Simulation summary

SrRuO3 (I4/mcm), -0.8% biaxial strain in the (001) plane
functional: MACE-MPA-0 (machine-learned potential)
volume: 12.5 Å³/atom
measured: unstrained SrRuO3 (Pnma): volume = 12.08 Å³/atom (diffraction)

Ta3Nb2VN6 (Pm), -3% biaxial strain in the (100) plane
functional: DFT (PBE)
longest distance from Nb to its first shell of neighbours: 2.334 Å
strain normal to the (100) plane: 1.926 %

BeZnS₂ (P3m1, #156), +3% biaxial strain in the (0001) plane, other dimensions held
functional: DFT (PBE)
energy relative to the unstrained cell: 16.17 meV/atom
mean in-plane stress, positive in tension: 4.870 GPa

PbAs₂S₄ (Pnma, #62), at 6 GPa
functional: DFT (PBE)
mean electron effective mass: 0.29 m_e